Simulation summary

At the MACE-MPA-0 (machine-learned potential) level, NiGe in P2_13 shows a ΔEf of -0.2 eV atom⁻¹.
At the DFT-r2SCAN level, Au3Ag2Sn in R32 shows an average volume per atom of 18 Å3/atom.
According to DFT-PBEsol, NbWRuCu in Pmm2 has an average volume per atom of 14 Å3/atom.
According to optB88-vdW, PdGe in P2_13 (at a pressure of 5 GPa) has an average volume per atom of 16 Å3/atom. As measured, PdGe (Pnma) at ambient pressure has a volume of 15.75 Å³/atom (diffraction).
According to DFT-r2SCAN, ScZnGaO4 in Imma (remark: without LO-TO splitting) has a highest optical phonon frequency at Γ of 671 cm-1.
According to DFT-r2SCAN, MgSn3 in I4/mmm has a polarization-averaged intraband plasma energy of 8.615 eV, a basal-plane Drude plasma energy ħω_p of 8.358 eV, an intraband plasma frequency ωp (E ∥ c) of 9.108 eV, a ρ × λ (directional average) of 8.768 10⁻¹⁶ Ω m², a bulk resistivity × MFP, basal plane of 9.475 10⁻¹⁶ Ω m² and a (ρλ)_c of 7.629 10⁻¹⁶ Ω m².
According to DFT-r2SCAN, Hf6N2O in P-31m (lattice parameters set to Ti6N2O values) has an avg. NN distance rNN of 2.125 Å and an average distance from the Hf site to its 3 nearest neighbors of 2.128 Å.
At the PET-MAD-S 1.6 (machine-learned potential) level, ZnSiN2 in I-42d shows an average volume per atom of 10 Å3/atom.
At the SevenNet-l3i5 (machine-learned potential) level, Sr2Zn in I4/mmm shows an average volume per atom of 39 Å3/atom.
According to rVV10, VS2 in R3m (uniaxial [1-100] strain of -1.2%) has a lowest Γ-point phonon frequency excluding acoustic modes (imaginary reported as negative) of 197.9 cm-1.
According to MACE-MPA-0 (machine-learned potential), BaSrIn2O6 in Fm-3m has a ΔEf of -1.9 eV atom⁻¹.
At the DFT-PBEsol level, LiCd2AlSe4 in I-42m shows a lowest Γ-point phonon frequency excluding acoustic modes (imaginary reported as negative) of 52.45 cm-1, a mean high-frequency relative permittivity of 6.173 and an isotropically averaged refractive index n(λ → ∞) of 2.485.
According to RS-DDH, Tl3In2Cl2Br3 in Cm (+2.4% biaxial strain in the (001) plane) has a theoretical Eg^dir of 3.220 eV.
At the DFT-r2SCAN level, K6OTe2 in Fm-3m shows a static dielectric constant ε0 of 9.
At the DFT-r2SCAN level, Al6PAs5 in P-4m2 shows an average volume per atom of 22 Å3/atom.
At the DFT-PBEsol level, SrCaNI in P-3m1 (-1% biaxial strain in the (0001) plane) shows a static dielectric constant ε0 of 15.
According to HSE06+D3(BJ), Bi7SbSe12 in Pm has a ΔEf of -0.4 eV atom⁻¹.
According to DFT (LDA), MgScNO in P4/mmm (at a pressure of 7.5 GPa) has a theoretical Eg^dir of 0.629 eV.
According to HSE03, MgZn5S2Se4 in Cm (uniaxial [001] strain of -1.5%, laterally clamped) has a theoretical Eg^dir of 2.616 eV.
According to AM05, MnCN2 in R-3m has a magnetic moment of 0.0 Bohr magnetons per atom.
At the DFT-HSE06 level, TaAuCu in P-6m2 shows a c13 of 103.2 GPa, a c33 of 410.2 GPa, a c44 of 47.48 GPa, an isotropic Poisson ratio (VRH) of 0.320, a longitudinal sound speed in the polycrystalline material of 4.344 km/s and a transverse wave speed cT in a polycrystalline solid of 2.234 km/s.
At the DFT-r2SCAN level, MgY2In in Fm-3m shows an average volume per atom of 27 Å3/atom.
According to PET-OMat-S (machine-learned potential), MgZnSi in F-43m has an average volume per atom of 19 Å3/atom.
According to DFT-HSE06, Ti2TaW3 in Cmmm has a bulk modulus of 224 GPa.